Simulation summary

CuO (copper(II) oxide) (space group P42/mmc, no. 131) | optB88-vdW (remark: without LO-TO splitting) | top zone-centre optical mode 528 cm-1 [experiment: CuO (monoclinic (tenorite), C2/c): highest zone-centre phonon = 625 cm⁻¹ (powder, 300 K, Raman spectroscopy)]
Al2GaIn3As6 (space group Pmm2, no. 25) | GW (G0W0 from r2SCAN) | theoretical energy band gap 1.27 eV
AgLi7O4 (space group P-43m, no. 215) | HSE06 hybrid DFT (remark: doubtful: it includes the strain energy of another functional's geometry) | ΔHf -1.57 eV atom⁻¹
AlScB4 (space group P6/mmm, no. 191), 2 + 2 superlattice | DFT-LDA (remark: doubtful: it includes the strain energy of another functional's geometry) | ΔHf -0.51 eV atom⁻¹
W6SiAs (space group Pm-3, no. 200) | HSE06 hybrid DFT | ΔHf 0.18 eV atom⁻¹
SnHgS2 (space group R3m) | PET-OMAD-S (machine-learned potential) | Hill shear modulus 13.64 GPa | VRH Young's modulus 36.83 GPa | ν_VRH 0.350 | longitudinal wave speed cL in a polycrystal 3.068 km s⁻¹ | S-wave velocity of the polycrystalline material 1.474 km s⁻¹ | Debye temperature (elastic) 167.9 K
ordered SnS1.5Se0.5 (space group Ima2, no. 46), -2% biaxial strain in the (001) plane | DFT (PBEsol) (remark: without LO-TO splitting) | top zone-centre optical mode 312 cm-1
SnHf2 (space group P63/mmc, no. 194) | HSE06 hybrid DFT (remark: doubtful) | average DOS within approximately ±0.2 eV of the Fermi level 0.307 states/eV per atom
AlCoRuTa (space group P4mm, no. 99) | DFT (PBEsol) | average DOS within approximately ±0.2 eV of the Fermi level 0.571 states/eV per atom | Fermi velocity averaged over the Fermi surface 2.960 10⁵ m/s | Hill shear modulus 96.08 GPa | VRH Young's modulus 252.2 GPa | single-crystal elastic constant C11 329.2 GPa | single-crystal elastic constant C12 188.8 GPa
MoHfS4 (space group R3m, no. 160) | MS0 | average DOS within approximately ±0.2 eV of the Fermi level 0.198 states/eV per atom
Mo4WNb3 (space group P4/mmm, no. 123) | DFT (PBEsol) | intrinsic resistivity at 300 K 4.7 μΩ-cm
Sn5RhCa (space group P4/mmm, no. 123) | DFT (PBEsol) | bulk modulus B 68 GPa
NiAgYGe2 (space group I-4m2, no. 119) | r2SCAN meta-GGA | (ρλ)_c 9.619 10⁻¹⁶ Ω m²
AgPt2Pd2Ca (space group Imm2, no. 44) | MS-B86bl | theoretical energy band gap 0.00 eV
SrCaO2 (space group P4/mmm), at 2 GPa | PET-OMAD-S (machine-learned potential) (remark: without LO-TO splitting) | top zone-centre optical mode 375 cm-1
Mg7ZnGe4 (space group P-43m) | PET-OMAD-S (machine-learned potential) | Debye temperature (elastic) 365.2 K
HfAs2O6F2 (space group P-3m1, no. 164) | SevenNet-l3i5+D3(BJ) (machine-learned potential) | ΔHf -2.05 eV atom⁻¹
B-vanadia (space group C2/c, no. 15), +4.5% shear strain between [001] and [010] | DFT (PBEsol) (remark: without LO-TO splitting) | top zone-centre optical mode 951 cm-1 [experiment: unstrained V2O5 (layered V2O5 (PDF 41-1426), Pmmn): highest zone-centre phonon = 996 cm⁻¹ (powder, operando Raman spectroscopy)]
Rb3YI6 (space group R-3) | HSE03 | single-crystal elastic constant C33 10.85 GPa | single-crystal elastic constant C44 3.72 GPa | ν_VRH 0.334 | longitudinal wave speed cL in a polycrystal 1.951 km s⁻¹ | S-wave velocity of the polycrystalline material 0.975 km s⁻¹ | Debye temperature (elastic) 87.01 K
SnIn2S (space group I-42d, no. 122), -1.5% biaxial strain in the (001) plane | HSE06 hybrid DFT | mean atomic volume 30.6 Å³/atom
SnAu2Ba2 (space group Immm, no. 71) | AM05 (remark: doubtful: it includes the strain energy of another functional's geometry) | ΔHf -0.68 eV atom⁻¹
MgCd5S4Se2 (space group P-3m1, no. 164) | DFT (PBEsol) (remark: without LO-TO splitting) | top zone-centre optical mode 313 cm-1
Br3F (space group Cmc21, no. 36) | sX-LDA | theoretical minimum direct band gap 2.772 eV | harmonic mean of the directional hole effective masses 1.964 m₀
MoTi2Cd (space group P4/mmm, no. 123) | DFT (PBEsol) | intrinsic resistivity at 300 K 33.6 μΩ-cm
Al2CuCo (space group Cmme, no. 67), on the lattice of IrCuAl2 | WC | average DOS within approximately ±0.2 eV of the Fermi level 0.128 states/eV per atom
Ag2MgSr3 (space group P4/mmm, no. 123) | MS0 | average DOS within approximately ±0.2 eV of the Fermi level 0.886 states/eV per atom
AgCu3Mg2Ca6 (space group I4mm, no. 107) | r2SCAN meta-GGA | mean atomic volume 25.6 Å³/atom
SnSc2Se (space group R-3m, no. 166) | PET-OMat-S (machine-learned potential) | Hill shear modulus 18.44 GPa | VRH Young's modulus 50.74 GPa | single-crystal elastic constant C11 85.99 GPa | single-crystal elastic constant C12 45.72 GPa | single-crystal elastic constant C13 67.61 GPa | single-crystal elastic constant C33 98.32 GPa
WHfLi2O6 (space group R-3, no. 148) | HSE06 hybrid DFT | mean atomic volume 10.7 Å³/atom
AlRu2Sc3 (space group P4/mmm, no. 123) | SG4 | lowest zone-centre optic mode frequency (negative when imaginary) 112.6 cm-1
ZnTi3 (space group P63/mmc, no. 194) | DFT (PBEsol) (remark: without LO-TO splitting) | top zone-centre optical mode 280 cm-1
VZr2N (space group Immm, no. 71) | mBEEF | average DOS within approximately ±0.2 eV of the Fermi level 0.904 states/eV per atom | Fermi velocity averaged over the Fermi surface 2.339 10⁵ m/s